monoclinic Y4SnBiS2 in P2/m, No. 10 by PET-OMAD-S (machine-learned potential) => bulk elastic modulus 75 GPa
monoclinic C5FeS5 in C2/c, No. 15, at 6 GPa by HSE12 => electron band mass 2.99 m0
monoclinic In2STe2 in P2/m, No. 10 by DFT (LDA) => theoretical energy band gap 0.00 eV
CdMg3S2Te2 in R3m by DFT (r2SCAN) => electron band mass 0.21 m0
trigonal Hg2SnS2Te in P3m1, No. 156 by TASK => theoretical energy band gap 0.00 eV
trigonal Sr2LaFe3O9 in P-3m1, No. 164, under biaxial strain of +0.5% in the (0001) plane by DFT (PBEsol) => density of states N(E) averaged over approximately E_F ± 0.4 eV 0.328 states/eV per atom, spin polarization near the Fermi level -50.32 %, maximum local spin moment 2.703 Bohr magnetons, strain energy 0.503 meV per atom, mean in-plane normal stress in the tension-positive convention 1.758 GPa [experiment: unstrained Sr2LaFe3O9 (P-3c1): ordered moment = 3.28 μB (for Fe, 5 K, neutron powder diffraction)]
cubic Ni2In in Fd-3m, No. 227 by DFT (LDA) (remark: doubtful: it includes the strain energy of another functional's geometry) => formation energy from the elements -0.01 eV per atom
cubic Cs2KMoF6 in Fm-3m, No. 225 by DFT (PBEsol) => atomic volume 19.2 A^3/atom